Li2PbSb2O7 (No. 139) | PBE0@PBE | theoretical band gap: 2.38 eV
Zn2GeP2Br2 (No. 5), lattice fixed to that of Zn2GeP2I2 | HSE06@PBE | theoretical band gap: 1.71 eV
Na2Sb2TeSe3 (Pm), -3% biaxial strain in the (001) plane, other dimensions held | HSE06@PBE | theoretical band gap: 1.25 eV
MgZn6O7 (Imm2), +2% biaxial strain in the (001) plane | r²SCAN+D4 | theoretical band gap: 1.30 eV
MgCdZn2O4 (No. 156), under uniaxial strain of -2% in the [11-20] direction | HSE06@PBE | theoretical band gap: 1.90 eV
LuIn2GaO6 (No. 146) | DFT-r2SCAN | theoretical band gap: 2.81 eV
GaAl2AsSb2 (No. 156), -2.25% (0001) biaxial strain | GW (G0W0@PBE) | theoretical band gap: 0.80 eV
AlB3N4 (No. 44), under 2 GPa | HSE06@PBE | theoretical band gap: 3.62 eV
Sb2Te3 (R-3m) | DFT-HSE06 (remark: doubtful: the step to a band edge, which was taken from another method's bands, may not hold here) | theoretical band gap: 0.00 eV [experimental value: band gap = 0.3 eV (rhombohedral)]
wurtzite aluminum nitride (No. 186), +0.75% (0001) biaxial strain | GW (G0W0@PBEsol) | theoretical band gap: 5.76 eV [experimental value: unstrained AlN (wurtzite, P63mc): band gap = 6.23 eV]
La2MnNiO6 (No. 225) | r²SCAN+rVV10 | theoretical band gap: 1.27 eV [experimental value: La2MnNiO6 (monoclinic B-site ordered double perovskite, P21/c): band gap = 1.42 eV (ceramic, UV-visible absorption)]
BaPbZr2O6 (No. 8), under biaxial strain of -2.25% in the (100) plane, other dimensions fixed | HSE06@PBE | theoretical band gap: 5.18 eV